DFT results

Compound; Symmetry; Case; Functional; Remark; Effective mass of electrons [mₑ]; expt.
Zn6S2Se3Te; P3m1; +3% shear strain between [0001] and [1-100]; DFT (PBEsol); doubtful: the gap is so narrow that the bands may be inverted; 0.11; -
hexagonal LiRbO; P6₃/mmc, no. 194; -; optB88-vdW; -; 0.36; -
tetragonal bismuth oxyselenide (Bi₂O₂Se); I4/mmm, no. 139; pressure: 3 GPa; DFT (PBE); -; 0.16; Bi2O2Se (tetragonal anti-ThCr2Si2 type, I4/mmm) at ambient pressure: electron mass 0.17 m_e (single crystal, in the basal plane, Shubnikov-de Haas)
ScLuAl2Se6; P21/c; -; SCAN; -; 1.27; -